First-principles data

Task: estimate the MACE-MPA-0 (machine-learned potential) result for orthorhombic Hf-Zr compound HfZr4 (space group Immm) (remark: doubtful: the cells may differ in a second way, such as a distortion that only some of them made, so their differences needn't come from the stated change; without LO-TO splitting).
Answer: highest optical phonon frequency at Γ 146 1/cm

Q: What does DFT-PBEsol give for Pb2MgSe3 (space group P-3m1) (remark: without LO-TO splitting)?
A: The highest optical phonon frequency at Γ is 226 1/cm.

Q: What does DFT (r2SCAN) give for orthorhombic CdZn4Te5 (cadmium zinc telluride) (space group Imm2) (remark: without LO-TO splitting)?
A: The highest optical phonon frequency at Γ is 185 1/cm.

Q: What does DFT-PBEsol give for rhombohedral CsClF6 (space group R-3m) (+2% uniaxial strain along [11-20], other dimensions held) (remark: without LO-TO splitting)?
A: The highest optical phonon frequency at Γ is 603 1/cm.

Q: What does DFT (r2SCAN) give for orthorhombic RbInSe (rubidium indium selenide) (space group Cmcm) (+2% uniaxial strain along [010], other dimensions held) (remark: without LO-TO splitting)?
A: The highest optical phonon frequency at Γ is 180 1/cm.

Q: What does PET-OMat-S (machine-learned potential) give for monoclinic PbO2 (lead oxide) (space group C2/m) (remark: without LO-TO splitting)?
A: The highest optical phonon frequency at Γ is 575 1/cm.
As measured, PbO2 (P42/mnm) has a highest zone-centre phonon of 653 cm⁻¹ (Raman).

Q: What does DFT-PBEsol give for tetragonal Ti-Pt-Cu compound TiPtCu2 (space group P4/mmm) (on the lattice of HfPtCu2) (remark: without LO-TO splitting)?
A: The highest optical phonon frequency at Γ is 205 1/cm.

Task: estimate the DFT (r2SCAN) result for GdInO3 (space group R-3c) (remark: without LO-TO splitting).
Answer: highest optical phonon frequency at Γ 651 1/cm
In the lab, GdInO3 (P63cm) shows a highest zone-centre phonon of 607 cm⁻¹ (powder, Raman scattering).

Q: What does DFT-PBEsol give for rhombohedral CsAgCl2 (cesium silver chloride) (space group R-3m) (remark: without LO-TO splitting)?
A: The highest optical phonon frequency at Γ is 338 1/cm.

Q: What does DFT-PBEsol give for cubic Pt-Ag compound PtAg3 (space group Pm-3m) (-1% uniaxial strain along [001]) (remark: without LO-TO splitting)?
A: The highest optical phonon frequency at Γ is 190 1/cm.

Q: What does DFT (r2SCAN) give for Rb2AgF5 (space group P4/mmm) (remark: without LO-TO splitting)?
A: The highest optical phonon frequency at Γ is 507 1/cm.

Task: estimate the DFT-PBEsol result for triclinic In5GaAl2O12 (indium gallium aluminum oxide) (space group P1) (+1% biaxial strain in the (100) plane) (remark: without LO-TO splitting).
Answer: highest optical phonon frequency at Γ 687 1/cm

Q: What does DFT-PBEsol give for orthorhombic Sc2Se3 (scandium selenide) (space group Pnma) (+4.5% biaxial strain in the (001) plane, other dimensions held) (remark: without LO-TO splitting)?
A: The highest optical phonon frequency at Γ is 249 1/cm.

Task: estimate the DFT-PBEsol result for cubic Rh-Ag compound RhAg (space group Pm-3m) (remark: without LO-TO splitting).
Answer: highest optical phonon frequency at Γ 216 1/cm

Q: What does DFT-PBEsol give for monoclinic In-Al-Bi compound InAl3Bi4 (space group Cm) (on the lattice of InAl3Sb4) (remark: without LO-TO splitting)?
A: The highest optical phonon frequency at Γ is 321 1/cm.

Task: estimate the EAM (force field) result for tetragonal Au-Ag-Cu compound AuAgCu (space group I4mm) (remark: without LO-TO splitting).
Answer: highest optical phonon frequency at Γ 183 1/cm

Q: What does DFT-PBEsol give for PtRuAl2 (space group Fm-3m) (remark: without LO-TO splitting)?
A: The highest optical phonon frequency at Γ is 334 1/cm.

Task: estimate the r2SCAN+D3(BJ)-ATM result for rhombohedral CsKNb2O6 (cesium potassium niobium oxide) (space group R3m) (remark: without LO-TO splitting).
Answer: highest optical phonon frequency at Γ 861 1/cm

Q: What does DFT-PBEsol give for monoclinic In2GaAlP4 (indium gallium aluminum phosphide) (space group Cm) (-3.6% biaxial strain in the (100) plane, other dimensions held) (remark: without LO-TO splitting)?
A: The highest optical phonon frequency at Γ is 455 1/cm.

Q: What does PET-OMAD-S (machine-learned potential) give for monoclinic Sn3SiGe4 (space group Cm) (at 2 GPa) (remark: without LO-TO splitting)?
A: The highest optical phonon frequency at Γ is 341 1/cm.

Q: What does SevenNet-l3i5 (machine-learned potential) give for rhombohedral Y2OSeF2 (space group R-3m) (remark: without LO-TO splitting)?
A: The highest optical phonon frequency at Γ is 488 1/cm.

Q: What does DFT-PBEsol give for cubic Ni-In compound Ni2In (space group Fd-3m) (on the lattice of Cu2In) (remark: without LO-TO splitting)?
A: The highest optical phonon frequency at Γ is 281 1/cm.

Q: What does DFT (r2SCAN) give for rhombohedral SrRhF6 (strontium rhodium fluoride) (space group R-3) (remark: without LO-TO splitting)?
A: The highest optical phonon frequency at Γ is 600 1/cm.

Q: What does rev-vdW-DF2 give for LaPtZn (space group P-6m2) (remark: without LO-TO splitting)?
A: The highest optical phonon frequency at Γ is 182 1/cm.

Task: estimate the hybrid DFT (HSE06) result for orthorhombic Ti-Ru compound Ti5Ru (space group Cmmm) (remark: without LO-TO splitting).
Answer: highest optical phonon frequency at Γ 268 1/cm

Q: What does PET-OMAD-S (machine-learned potential) give for cubic CsRb2As (cesium rubidium arsenide) (space group Fm-3m) (remark: without LO-TO splitting)?
A: The highest optical phonon frequency at Γ is 87 1/cm.

Q: What does HSE06+D3 give for monoclinic NS (space group P21/c) (at 6 GPa) (remark: without LO-TO splitting)?
A: The highest optical phonon frequency at Γ is 1027 1/cm.

Q: What does hybrid DFT (HSE06) give for hexagonal La-Pt-Al compound LaPt3Al2 (space group P6/mmm) (remark: without LO-TO splitting)?
A: The highest optical phonon frequency at Γ is 371 1/cm.

Task: estimate the PET-OMAD-S (machine-learned potential) result for orthorhombic HfZrO4 (hafnium zirconium oxide) (space group Cmmm) (remark: without LO-TO splitting).
Answer: highest optical phonon frequency at Γ 761 1/cm

Q: What does r2SCAN+rVV10 give for trigonal Sn2Sb2Te5 (space group P-3m1) (remark: without LO-TO splitting)?
A: The highest optical phonon frequency at Γ is 163 1/cm.

Q: What does DFT (r2SCAN) give for tetragonal MgCd4Te5 (magnesium cadmium telluride) (space group I-4m2) (remark: without LO-TO splitting)?
A: The highest optical phonon frequency at Γ is 267 1/cm.

Q: What does PET-OMAD-S (machine-learned potential) give for L10 AlTi (remark: without LO-TO splitting)?
A: The highest optical phonon frequency at Γ is 304 1/cm.